Formula & Space group & System & lab value & Functional & Result \\
\hline
monoclinic AlIn2GaP3Sb & Pm & ε_biax = +1.6% in the (001) plane, all other strains zero & - & HSE & calculated band gap 1.01 eV \\
tetragonal CdB2Te4 & I422 & - & - & PET-OMat-S (machine-learned potential) & formation energy 0.22 eV/atom \\
C10H4N2S2 & P-1 & at 2 GPa & C10H4N2S2 (P-1) at ambient pressure: volume = 12.78 Å³/atom (173 K, diffraction) & HSE06+D3(BJ) & volume 11.1 Å³/atom \\
orthorhombic SnSi2 & Pmna & - & - & OFR2 & density of states within about 0.4 eV of the Fermi level 0.113 states/eV per atom \\